1. Co₇AgO₈ (R-3m): PET-OMat-S (machine-learned potential) (remark: doubtful: it relaxed to a cell whose proportions differ from the given one's by over 8%; without LO-TO splitting) ω_max(Γ) 535 1/cm
2. BaPbHf2O6 (P4/mmm): DFT (PBEsol) (remark: without LO-TO splitting) ω_max(Γ) 801 1/cm
3. AuSbSSe (R3m): DFT (PBEsol) (remark: without LO-TO splitting) ω_max(Γ) 378 1/cm
4. Sb2SSeTe (R3m): PBE+D3 (remark: without LO-TO splitting) ω_max(Γ) 228 1/cm
5. VRu₃O₆ (R3): CHGNet 0.3.0 (machine-learned potential) (remark: without LO-TO splitting) ω_max(Γ) 630 1/cm
6. TaNbN2 (Pmmn): PET-MAD-S 1.6 (machine-learned potential) (remark: without LO-TO splitting) ω_max(Γ) 558 1/cm
7. BiYBa₂O₆ (P4/mmm): MACE-MPA-0+D3(BJ) (machine-learned potential) (remark: without LO-TO splitting) ω_max(Γ) 655 1/cm
8. hcp Sn, pressurized to 4.5 GPa: BLYP (remark: without LO-TO splitting) ω_max(Γ) 88 1/cm [experimental value: Sn (beta-Sn, body-centred tetragonal, I41/amd) at ambient pressure: highest zone-centre phonon 125.1 cm⁻¹ (300 K, Raman scattering)]
9. VSiC₂ (P3m1): MACE-MPA-0 (machine-learned potential) (remark: without LO-TO splitting) ω_max(Γ) 619 1/cm
10. NbHfPb₂O₆ (P4/mmm): DFT (PBEsol) (remark: without LO-TO splitting) ω_max(Γ) 685 1/cm
11. ordered AlP₀.₅Sb₀.₅ (R3m), pressurized to 2 GPa: PBE+D3 (remark: without LO-TO splitting) ω_max(Γ) 427 1/cm
12. Ti₂CaPbO₆ (I-42m): SevenNet-0 (machine-learned potential) (remark: without LO-TO splitting) ω_max(Γ) 769 1/cm
13. TiBiLa₂O₆ (Fm-3m): PET-OMat-S (machine-learned potential) (remark: without LO-TO splitting) ω_max(Γ) 742 1/cm
14. ordered Sn₀.₅Ge₀.₅O (P4/nmm), ε_biax = +3% in the (001) plane: r²SCAN+rVV10 (remark: without LO-TO splitting) ω_max(Γ) 526 1/cm
15. ordered AsSbSe₁.₅Te₁.₅ (Cm): SevenNet-0+D3(BJ) (machine-learned potential) (remark: without LO-TO splitting) ω_max(Γ) 193 1/cm
16. PbYPI₂ (P-6m2), pressurized to 4 GPa: PBE+D3(BJ) (remark: without LO-TO splitting) ω_max(Γ) 395 1/cm
17. Cs2PdAgF6 (Fm-3m): DFT (PBEsol) (remark: without LO-TO splitting) ω_max(Γ) 421 1/cm
18. ordered Cs₀.₅Rb₀.₅ (P4/mmm), ε_biax = -2.4% in the (001) plane: DFT (PBE) (remark: without LO-TO splitting) ω_max(Γ) 43 1/cm
19. B2 TiCu (Pm-3m): DFT (PBEsol) (remark: without LO-TO splitting) ω_max(Γ) 206 1/cm
20. ZrHfCN (P3m1): PET-OMAD-S (machine-learned potential) (remark: without LO-TO splitting) ω_max(Γ) 631 1/cm
21. ZnMg₂O₃ (P-3m1), -1% [0001] uniaxial strain: PET-OMAD-S (machine-learned potential) (remark: without LO-TO splitting) ω_max(Γ) 613 1/cm
22. AlIn₂Sb₃ (P3m1), cell parameters taken from Ga₂AlSb₃: PET-MAD-S 1.6 (machine-learned potential) (remark: without LO-TO splitting) ω_max(Γ) 357 1/cm
23. Ni₃Pt₂Co₄Fe₅ (P4mm): SevenNet-l3i5 (machine-learned potential) (remark: doubtful: it relaxed to a cell whose proportions differ from the given one's by over 8%; without LO-TO splitting) ω_max(Γ) 335 1/cm
24. 2H-SiC (P6₃mc), ε_biax = +0.75% in the (0001) plane: DFT (PBE) (remark: without LO-TO splitting) ω_max(Γ) 809 1/cm [experimental value: unstrained SiC (3-layer polytype, F-43m): highest zone-centre phonon 795 cm⁻¹ (Raman)]
25. BaSrTi2O6 (P4/mmm), -1.5% uniaxial strain along [001]: PET-OMAD-S (machine-learned potential) (remark: without LO-TO splitting) ω_max(Γ) 744 1/cm
26. ordered AlSb₀.₂₅P₀.₇₅ (P-43m), +1% [001] uniaxial strain: MACE-MPA-0+D3(BJ) (machine-learned potential) (remark: without LO-TO splitting) ω_max(Γ) 399 1/cm
27. ordered Cd₀.₂₅Zn₀.₇₅S₀.₆₂₅Se₀.₃₇₅ (P3m1): Stillinger-Weber (force field) (remark: without LO-TO splitting) ω_max(Γ) 454 1/cm
28. SnNiAu₂ (Fm-3m): MACE-MPA-0 (machine-learned potential) (remark: without LO-TO splitting) ω_max(Γ) 128 1/cm
29. Al₂GaScO₆ (Pm): SevenNet-0 (machine-learned potential) (remark: without LO-TO splitting) ω_max(Γ) 814 1/cm
30. RuReTa₂ (Fm-3m): DFT (PBEsol) (remark: without LO-TO splitting) ω_max(Γ) 191 1/cm
31. Ti₂SiV (P4/mmm): PET-OMat-S (machine-learned potential) (remark: without LO-TO splitting) ω_max(Γ) 343 1/cm
32. cubic Lu₂O₃: PET-MAD-S 1.6 (machine-learned potential) (remark: without LO-TO splitting) ω_max(Γ) 594 1/cm [experimental value: highest zone-centre phonon 612 cm⁻¹ (Raman)]